Calculated properties

| Formula | Space group | Case | Theory | Remark | Result | experimental value |
|---|---|---|---|---|---|---|
| Ba2HfTaO6 (barium hafnium tantalum oxide) | P4/mmm, No. 123 | -2% biaxial strain in the (110) plane | BEEF-vdW | - | density of states within about 0.2 eV of the Fermi level 0.248 states/eV per atom; energy relative to the unstrained cell 13.51 meV/atom; mean in-plane stress, positive in tension -7.614 GPa | - |
| Cu4AgAl5 intermetallic | P4/mmm, No. 123 | -1.2% uniaxial strain along [110] | PBEsol | - | density of states within about 0.2 eV of the Fermi level 0.333 states/eV per atom | - |
| Y4CuSeS2 | P2/m | - | TM | - | density of states within about 0.2 eV of the Fermi level 0.573 states/eV per atom | - |
| B2 FeAl | - | +1.6% biaxial strain in the (111) plane | HSE06 | - | density of states within about 0.2 eV of the Fermi level 0.336 states/eV per atom; spin polarisation near the Fermi level -44.83 %; largest spin moment on one atom 2.560 μB | unstrained FeAl (Pm-3m): ordered moment 0 μB (for Fe) |
| Lu | P63/mmc | - | r2SCAN | - | density of states within about 0.2 eV of the Fermi level 1.646 states/eV per atom; mean Fermi velocity 3.036 10⁵ m/s | - |
| Ti4IrNi3 intermetallic | R-3m, No. 166 | - | PBEsol | - | density of states within about 0.2 eV of the Fermi level 1.224 states/eV per atom; shear modulus (Hill average) 36.16 GPa; Young's modulus (Hill average) 102.0 GPa; elastic constant C11 263.1 GPa; elastic constant C12 168.6 GPa; elastic constant C13 146.1 GPa | - |
| AmOCl | P4/nmm, No. 129 | - | r2SCAN | doubtful | density of states within about 0.2 eV of the Fermi level 0.689 states/eV per atom; spin polarisation near the Fermi level 100 % | - |
| Cu2Te (copper telluride) | C2/m, No. 12 | - | rVV10 | - | density of states within about 0.2 eV of the Fermi level 0.259 states/eV per atom; shear modulus (Hill average) 19.08 GPa; Young's modulus (Hill average) 49.41 GPa; Poisson's ratio (Hill average) 0.295 | - |
| Ti2SnSe6 | P-31m | - | rev-vdW-DF2 | - | density of states within about 0.2 eV of the Fermi level 0.403 states/eV per atom | - |
| HfTaAl | P63/mmc | - | PBEsol | - | density of states within about 0.2 eV of the Fermi level 0.372 states/eV per atom; shear modulus (Hill average) 78.23 GPa; Young's modulus (Hill average) 200.3 GPa; elastic constant C11 266.6 GPa; elastic constant C12 124.7 GPa; elastic constant C13 59.89 GPa | - |
| MnIr2Al3 intermetallic | P4/mmm, No. 123 | - | WC | - | density of states within about 0.2 eV of the Fermi level 0.449 states/eV per atom; spin polarisation near the Fermi level -73.19 %; largest spin moment on one atom 1.589 μB | - |
| ZrNiGe4 | P4/mmm | +1% biaxial strain in the (001) plane | LDA | - | density of states within about 0.2 eV of the Fermi level 0.457 states/eV per atom | - |